Computed values

compound & symmetry & system & functional & remark & result & measured \\
\hline
cubic spinel cadmium dichromium tetraoxide & - & - & LDA & - & spin moment of Cr 2.27 μB & - \\
Ba5In4Te4S7 & Imm2 & - & r²SCAN0 & - & energy of formation -1.67 eV per atom & - \\
scheelite-type barium tungsten oxide & - & - & PET-MAD, harmonic, on a structure that the potential relaxed and DFT didn't & without LO-TO splitting & top optical phonon 925 cm⁻¹ & highest zone-centre phonon 925 cm⁻¹ (spontaneous Raman) \\
Magnéli phase V5O9 & P-1 & - & revTPSS & - & net moment 0.50 μB per atom & - \\
AlOCl & Pmmn & - & BEEF-vdW & - & volume 15.9 Å³ per atom & volume 16.71 Å³/atom (diffraction) \\
thiospinel iron thiochromite & - & - & rVV10 & - & volume 17.6 Å³ per atom & volume 17.83 Å³/atom (diffraction) \\
rutile ZnF2 & P42/mnm & - & AM05 & - & theoretical least direct gap 3.57 eV & band gap 7.0 eV \\
chromium dichloride & Pnnm & - & revPBE & it relaxed far from the starting structure & energy of formation -0.99 eV per atom & formation enthalpy -395.4 kJ/mol (orthorhombic, 298 K) \\
potassium triborate & P2_1/c & - & r²SCAN+D4 & - & theoretical band gap 5.93 eV & - \\
orthorhombic LaGaO3 & Pnma & - & PBE+D3 & - & energy of formation -2.76 eV per atom & - \\
beta-Ti3Au & - & - & vdW-DF-cx & - & lattice constant a 5.046 Å & a = 5.094 Å (A15) \\
zinc monoarsenide & Pbca & - & vdW-DF2 & - & lattice constant a 7.206 Å; lattice constant b 7.252 Å; lattice constant c 7.231 Å & a = 5.661, b = 7.277, c = 7.56 Å (100 K, diffraction, on the paper's own axes) \\
lanthanum oxysulphate & C2/c & - & r²SCANh & - & lattice constant a 14.385 Å; lattice constant b 4.282 Å; lattice constant c 8.375 Å; cell angle β 107.05 degrees & a = 14.362, b = 4.288, c = 8.391 Å (single crystal, single-crystal diffraction, on the paper's own axes) \\
LB4 & I4_1cd & - & r2SCAN & - & theoretical least direct gap 6.64 eV & optical gap 7.3 eV (absorption edge) \\
orthorhombic silicon monophosphide & - & based on the r²SCAN-rVV10 crystal structure & G0W0@r²SCAN & - & theoretical band gap 2.11 eV & band gap 1.71 eV \\
Cs2CdGe3Se8 & P2_12_12_1 & - & vdW-DF2 & - & energy of formation -0.64 eV per atom & - \\